Simulation summary

TlInN<sub>2</sub> (P3m1), neutral Tl antisite on the In site (site 2 of 2), relative to the pure elements, supercell of 32 atoms by PET-OMat-S (machine-learned potential) → formation energy 1.65 eV
Ca<sub>2</sub>N (dicalcium nitride) (R-3m), (11-20) surface, 5.3 Å thick layer by DFT-LDA → work function 2.61 eV; vs measured: Ca2N (R-3m): work function = 3.5 eV (photoemission)
Cd<sub>3</sub>F<sub>2</sub>Br<sub>2</sub>Cl<sub>2</sub> (Fmmm) by DFT (PBE) → volume 29.7 Å³/atom
MoW2GeSi5 (Cm) by DFT (PBEsol) → density 9.161 g/cm³, mean distance to the nearest neighbour 2.600 Å, lattice constant a 8.520 Å, lattice constant b 3.219 Å, lattice constant c 9.664 Å, β of the conventional cell 112.2 °
Ga<sub>3</sub>AsSb<sub>2</sub>(100) slab (Imm2), 4.3 Å thick layer by DFT-LDA → surface energy 0.56 J/m2
MgZnSe2 (P3m1), (11-20) surface, 8.3 Å film by HSE06@PBE → calculated band gap 3.19 eV
HfO<sub>2</sub> (hafnium oxide) (P4<sub>2</sub>/nmc), (100) surface, 7.2 Å thick layer by WC → calculated band gap 3.66 eV; vs measured: bulk HfO2 (monoclinic, P21/c): band gap = 5.31 eV (powder, 300 K, diffuse reflectance)
MgCd2S2Se (P3m1), (11-20) surface, 6.3 Å film by DFT (PBE) → calculated band gap 2.03 eV
YSc<sub>3</sub>In<sub>2</sub>N<sub>6</sub>(100) slab (C2/m), 4.9 Å thick layer by DFT (PBEsol) → mean distance to the nearest neighbour 2.180 Å, distance between the film's outermost nuclei 3.551 Å, shortest distance between two atoms 2.098 Å
InGaAl₂N₄ (No. 111), Al_In[0] center, 32-atom cell, from the pure elements by PET-OMat-S (machine-learned potential) → formation energy -3.22 eV
tetragonal germanium dioxide(100) slab, 6.7 Å thick layer by PBE+D3(BJ) → ionization energy 8.21 eV
Hf3TiO8 (Fmm2), Zr substituting for Hf (4-fold site), 1 in 6 by DFT (PBEsol) → calculated widest gap near the Fermi level 3.369 eV, calculated gap between filled and empty levels 3.369 eV
SrPbHfTiO<sub>6</sub> (I-4) by MACE-MPA-0 (machine-learned potential) → formation energy -3.00 eV/atom
AlN (Fm-3m), (001) surface, 8.1 Å film by DFT-LDA → electron affinity 1.26 eV; vs measured: AlN (phase not stated): electron affinity = 1.9 eV (clean surface, approximate)
h-magnesium oxide(11-20) slab (P6<sub>3</sub>/mmc), 5.2 Å thick layer by DFT (PBE) → ionization energy 5.33 eV; vs measured: MgO (Fm-3m): ionisation energy = 6.7 eV (MIES)
rock salt lead sulfide(001) slab, 17.5 Å thick layer by HSE06@PBE → ionization energy 4.49 eV; vs measured: PbS (Fm-3m): ionisation energy = 5 eV (photoemission threshold)
SnS<sub>2</sub> (tin disulfide) (I4<sub>1</sub>/amd), Ti dopant on a Sn site, 1-in-8 replacement by DFT (PBEsol) → calculated widest gap near the Fermi level 0.551 eV, calculated gap between filled and empty levels 0.551 eV; vs measured: undoped SnS2 (2H, P-3m1): band gap = 2.2 eV (indirect)
Ga2AlAs2Sb (Cm) by DFT (PBE) → shortest distance between two atoms 2.486 Å
SnGeSeTe (R3m) by MACE-MPA-0 (machine-learned potential) → bulk modulus 28 GPa
Cs<sub>2</sub>MgCdBr<sub>6</sub> (P-3m1) by DFT (PBE) → hole mass (harmonic mean over directions) 1.496 m_e, highest zone-centre vibration of the computed cell 266.0 cm⁻¹, energy of mixing from CsCdBr3 and CsMgBr3 in the P63/mmc structure 1.443 meV/atom
Si<sub>3</sub>C<sub>2</sub>Ge (P2<sub>1</sub>) by MACE-MPA-0 (machine-learned potential) → elastic Debye temperature 585.2 K
RbAuS, slab cut parallel to the (100) plane, ≈10 Å thick, Au → Tl substitution at the outermost Au sites by DFT (PBEsol) → electron affinity 4.46 eV
1T-platinum diselenide, As dopant on a Se site, +1.6% (0001) epitaxial strain, dopant fraction 1/18 by SevenNet-0 (machine-learned potential) (remark: doubtful: it includes the strain energy of another functional's geometry) → substitution energy 0.08 eV
HfSnGeSiO8 (Imm2) by DFT (PBEsol) → mean electronic relative permittivity 4.440
Ba<sub>2</sub>HF<sub>3</sub> (R3m), O dopant on a F site (site 3 of 3), 1-in-12 replacement by vdW-DF2 (remark: doubtful: it includes the strain energy of another functional's geometry) → substitution energy 4.04 eV
wurtzite zinc sulfide(10-10) slab, 10.0 Å thick layer by Stillinger-Weber (force field) → surface energy 1.03 J/m2
In<sub>2</sub>SeS (P3m1), two-dimensional crystal, 4-layer stack by PBE+D3(BJ) → cleavage energy 0.30 J/m2
Al<sub>4</sub>PAs<sub>3</sub> (Amm2), neutral Cu interstitial, relative to the pure elements, supercell of 32 atoms by PET-OMat-S (machine-learned potential) → formation energy 1.39 eV
PdSeO3 (P21/m) by HSE06@PBE → calculated band gap 2.55 eV; vs measured: PdSeO3 (P21/m): optical gap = 2.71 eV (nanostructure, 2 layers, UV-vis absorption)
D022 titanium trialuminide(100) slab, 3.8 Å thick layer by DFT (PBEsol) → density of states within about 0.2 eV of the Fermi level 1.063 states/eV per atom
NaCl-type lutetium bismuthide(001) slab, 15.5 Å thick layer by DFT (PBEsol) → density of states within about 0.2 eV of the Fermi level 0.139 states/eV per atom
LiZn<sub>3</sub>(0001) slab (P6<sub>3</sub>/mmc), 4.3 Å thick layer by PBEsol+D3(BJ) → density of states within about 0.2 eV of the Fermi level 0.391 states/eV per atom